Ge1 Si1 [Cm, no. 8], +1.6% (010) biaxial strain, out-of-plane dimension fixed | Tersoff (force field) (remark: without LO-TO splitting) | highest optical phonon frequency at Γ: 491 cm-1 [observed: Si0.5Ge0.5 (diamond-type random alloy, Fd-3m): highest zone-centre phonon = 490 cm⁻¹ (film, 300 K, Raman scattering)]
Al4As3Sb [Pmm2], -1.6% biaxial strain in the (100) plane | GFN1-xTB (tight binding) (remark: without LO-TO splitting) | highest optical phonon frequency at Γ: 373 cm-1
Nb1 P2 Ta1 [Imm2, no. 44], uniaxial strain ∥ [010]: +1%, transverse dimensions constant | GGA-PBEsol (remark: without LO-TO splitting) | highest optical phonon frequency at Γ: 397 cm-1
Cd1 Te2 Zn1 [P-4m2, no. 115], uniaxial strain ∥ [100]: -1.5%, transverse dimensions constant | bond-order (force field) (remark: without LO-TO splitting) | highest optical phonon frequency at Γ: 241 cm-1
InAlO3 [R32] | MACE-MPA-0 (machine-learned potential) (remark: without LO-TO splitting) | highest optical phonon frequency at Γ: 654 cm-1
Ge1 N2 Zn1 [R3m, no. 160], uniaxial strain ε = -1% along [0001] | GGA-PBEsol (remark: without LO-TO splitting) | highest optical phonon frequency at Γ: 773 cm-1 [observed: unstrained Ge1 N2 Zn1 (Pna21): highest zone-centre phonon = 785.9 cm⁻¹ (single crystal, polarized micro-Raman)]
Ni3 Ru3 Ta2 [Pmmm, no. 47] | PET-OMat-S (machine-learned potential) (remark: without LO-TO splitting) | highest optical phonon frequency at Γ: 236 cm-1
MgZn3S2Se2 [P3m1] | PET-OMAD-S (machine-learned potential) (remark: without LO-TO splitting) | highest optical phonon frequency at Γ: 370 cm-1
C1 N1 Ti2 [P4/mmm, no. 123], uniaxial strain ε = +1.6% along [100] | GFN1-xTB (tight binding) (remark: without LO-TO splitting) | highest optical phonon frequency at Γ: 513 cm-1
Ta6Co7 [R-3m] | MACE-MPA-0 (machine-learned potential) (remark: without LO-TO splitting) | highest optical phonon frequency at Γ: 283 cm-1
hcp Au, +1.6% (11-20) biaxial strain | GGA-PBE (remark: without LO-TO splitting) | highest optical phonon frequency at Γ: 124 cm-1
ZnTe [F-43m], +3% uniaxial strain along [110], other dimensions held | GGA-PBE (remark: without LO-TO splitting) | highest optical phonon frequency at Γ: 163 cm-1 [observed: unstrained ZnTe (zinc blende, F-43m): highest zone-centre phonon = 177 cm⁻¹ (single crystal, 300 K, off-resonance Raman)]